Calculated properties

Crystal	Symmetry	System	Theory	Remark	Result	expt.
tetragonal RhAgCu2	P4/mmm, tetragonal	at the lattice parameters of NiAgCu2	MACE-MPA-0 (machine-learned potential)	without LO-TO splitting	highest phonon wavenumber at q = 0 (without LO–TO splitting) 253 cm⁻¹	-
tetragonal aluminum phosphate	I-4, tetragonal	-	r²SCAN+D4	-	volume per atom 14.9 Å³ per atom	AlPO4 (P3121): volume = 12.86 Å³/atom (diffraction)
MgO	Fm-3m	+3.38% shear strain between [001] and [110]	WC	-	theoretical Eg (direct) 4.497 eV	unstrained MgO (Fm-3m): band gap = 7.83 eV
tetragonal ordered CdTe0.5S0.5	P-4m2, tetragonal	-	r²SCAN	-	theoretical band gap Eg 0.97 eV	-
cubic AuIn2	Fm-3m, cubic	(001) in-plane biaxial strain of +1.6%	PBE+D3(BJ)	-	mean density of states in a window of roughly ±0.2 eV centred on EF 0.348 states/eV per atom; mean carrier speed at the Fermi energy 11.35 10⁵ m/s	-
Zn2Pb	Fm-3m	-	GGA-PBEsol	without LO-TO splitting	highest phonon wavenumber at q = 0 (without LO–TO splitting) 119 cm⁻¹	-
TiWIrCu	P4mm	-	GGA-PBEsol	without LO-TO splitting	highest phonon wavenumber at q = 0 (without LO–TO splitting) 276 cm⁻¹	-
WC-type niobium nitride	-	-	revPBE	-	mean density of states in a window of roughly ±0.4 eV centred on EF 0.130 states/eV per atom	-
hexagonal close-packed silver	-	initial structure: hcp	GGA-PBE	-	mean density of states in a window of roughly ±0.2 eV centred on EF 0.295 states/eV per atom; mean carrier speed at the Fermi energy 12.99 10⁵ m/s; E − E_fcc 0.63 meV atom⁻¹	-
cubic ZnIn2	Fm-3m, cubic	-	r²SCAN	-	intrinsic resistivity at 300 K 8.4 μΩ·cm	-
Tl2SiF6	Fm-3m	-	r²SCAN	-	effective mass of electrons 0.54 m_e	-
tetragonal HfMoSi4	P4/mmm, tetragonal	-	r²SCAN	-	volume per atom 14.6 Å³ per atom	-